Calculated properties

## alpha-RbN3 (space group I4/mcm)
HSE06 results
calculated E_gap: 5.60 eV

## CsNbI₄Cl₂ (space group No. 12)
HSEsol results
calculated E_gap: 1.61 eV

## Tl₃InCl₆ (space group No. 12)
HSEsol results
calculated E_gap: 3.84 eV

## LuCuZn₃Te₅ (space group No. 156)
HSE06 results
calculated E_gap: 1.22 eV

## LiAlSe₂ (lithium aluminum selenide) (space group No. 33)
PBE results
calculated E_gap: 3.03 eV
experiment: band gap = 3.6 eV (powder, optical band gap)

## NaHSO4·H2O (space group Cc)
an optimally tuned hybrid results
calculated E_gap: 10.47 eV

## beta-tellurium monoiodide (space group No. 12)
HSE06 results
calculated E_gap: 1.36 eV
experiment: band gap = 0.78 eV (β, single crystal, thermal gap from conductivity, electrical conductivity vs temperature)

## Hg₂Zn₂OF₆ (space group No. 227)
r2SCAN results
calculated E_gap: 1.33 eV